Calculated properties

* Ga3TlGe4Te4 (space group Cm, no. 8), 2D sheet, layer count 2: PBEsol+D3 (remark: doubtful) ionization potential (IP) 4.38 eV
* IrSbTe (space group Pca21), (100) surface, 6.4 Å film: r2SCAN ionization potential (IP) 4.99 eV
* 4H-SnS2 (space group P63mc, no. 186), 2D sheet, layer count 2: PBE0@PBE calculated Eg (direct) 3.193 eV [measured: bulk SnS2 (P-3m1): smallest direct gap 2.88 eV (optical measurement)]
* SnCdO3(100) surface (space group C2/m, no. 12), film thickness 5.8 Å: PBE calculated band-gap energy 1.02 eV [measured: bulk SnCdO3 (perovskite): band gap 3.0 eV]
* BN (space group P-6m2, no. 187), 2D sheet, layer count 3: HSE06@PBE calculated band-gap energy 5.77 eV [measured: BN (P-6m2): optical gap 6.15 eV (nanostructure, 1 layer, 4 K, deep-UV reflectance contrast)]
* In2GaSb3 (space group P3m1): PBEsol (remark: doubtful) DOS near EF (about ±0.2 eV) 0.026 states/eV per atom
* AuAg (space group R-3m), (11-20) surface, 5.9 Å film: PBE+rVV10L (remark: doubtful) DOS near EF (about ±0.2 eV) 0.411 states/eV per atom
* WTaSSe3 (space group P3m1, no. 156), P dopant on a S site (P(S)), 1-in-4 replacement: LDA DOS near EF (about ±0.4 eV) 0.395 states/eV per atom
* RuIr5 (space group C2/m), (100) surface, 6.6 Å film: r2SCAN calculated band-gap energy 0.00 eV
* NbTaLi2O6 (space group R3, no. 146), neutral Ta-on-Li antisite (Ta(Li)) (site 1 of 2), 40-atom host supercell, chemical potentials taken from the elemental phases: PBE ΔEf 3.36 eV
* SnZrSi2O8 (space group Immm, no. 71): r²SCAN+rVV10 calculated band-gap energy 2.84 eV
* chalcopyrite NaPN2(110) surface (space group I-42d, no. 122), film thickness 8.8 Å: PBEsol mean nearest-neighbour distance 1.801 Å, film thickness measured between the outermost atomic centers 8.072 Å, minimum atomic pair distance r_min 1.530 Å
* ZrHf3O8 (space group P-42m, no. 111), Ti dopant on a Hf site (Ti(Hf)) (site 2 of 2), 1-in-6 replacement: HSE06 calculated largest gap near EF 5.180 eV, calculated HOMO-LUMO gap 5.180 eV
* NbTiSi4(010) surface (space group Amm2, no. 38), film thickness 3.5 Å: PBEsol γ_surf 2.28 J/m2
* orthorhombic GeS: rev-vdW-DF2 mass density 4.176 g/cm^3, mean nearest-neighbour distance 2.461 Å, cell parameter a 10.56 Å, b-axis length 3.685 Å, c 4.277 Å, average nearest-neighbor distance around S (CN = 3) 2.465 Å [measured: density 4.24 g/cm³ (single crystal, 298 K), a = 10.47, b = 3.641, c = 4.297 Å (diffraction, on the paper's own axes)]
* AlGa2AsSb2(010) surface (space group Imm2, no. 44), film thickness 8.5 Å: PBEsol ionization potential (IP) 4.71 eV